DFT results

SrMg3O4 in Pm-3m
functional: r2SCAN
D_calc: 3.91 g/cm³
energy above the convex hull of competing phases: 383 meV/atom
crystal binding energy relative to isolated atoms: 4.88 eV/atom

A7 Sb
functional: r2SCAN+D4
atomic volume: 30.9 Å^3/atom
expt.: volume 30.21 Å³/atom (299 K, diffraction)

Au3Te6Se4 in P-1
functional: r2SCAN+rVV10
calculated E_gap: 0.00 eV

Cu2ZnSiTe2Se2 in Fmm2
functional: the study of doping limits (r2SCAN+rVV10, against HSE06's band edges)
E_CBM − E_pin for n-type doping: 0.76 eV
p-type doping limit above the VBM: -0.32 eV
lesser of the p-type doping limit above E_V and the n-type doping limit below E_C: -0.32 eV

TaV2C in Cmcm
functional: r2SCAN
formation energy from the elements: -0.40 eV/atom

Ca6TiO8 in Fm-3m
functional: r2SCANh
magnetic moment: 0.00 μB/atom

As2Se5 in Fdd2
functional: r2SCAN+rVV10
magnetic moment: 0.00 μB/atom

Al2BiSb in I-42d
functional: r2SCAN
atomic volume: 30.8 Å^3/atom

TiSi2O6 in C2/c, Al on Si's site
functional: the study of a defect (r2SCAN, against HSE06's band edges, with one trapped carrier's self-interaction removed)
defect formation energy (DFE) with E_F at the center of the band gap, under defect-favoring growth conditions: 0.98 eV

MnV15Si8O56 in R3
functional: r2SCAN
modulus of elasticity in shear: 50 GPa
Young's modulus of elasticity: 122 GPa

TiNb3O6 (10-11) in R-3
functional: r2SCAN+rVV10
ionization potential: 4.64 eV

Ba2CaMoO6 in Fm-3m, no spin
functional: r2SCAN
calculated smallest direct band-gap energy E_g,dir: 2.55 eV